formula, symmetry, method, elastic constant C33 [GPa], elastic constant C44 [GPa], elastic constant C66 [GPa], observed
Eu3Fe5O12, Ia-3d, DFT-r2SCAN, 254, 68.5, 68.5, C44 76.2 GPa (ultrasonic velocities)
famatinite-type Cu3SbSe4, -, r2SCAN+D4, 86.9, 33.1, 31.5, -